Simulation summary

formula  symmetry  experiment  theory  remark  formation energy from the elements [eV atom⁻¹]
AgCu2Sn4  R-3m  -  rVV10  doubtful: it includes the strain energy of another functional's geometry  0.04
TiNb<sub>2</sub>Mo<sub>5</sub>  I4/mmm, No. 139  -  HSE06  -  -0.09
BaMgC<sub>2</sub>O<sub>6</sub>  R-3, No. 148  BaMgC2O6 (R-3c): formation enthalpy = -2351 kJ/mol, or -2.437 eV/atom (298.15 K, temperature dependence of the solubility product)  PBEsol  -  -2.24
ZrSn2Se6  P-3m1  -  HSE06+D3(BJ)  -  -0.81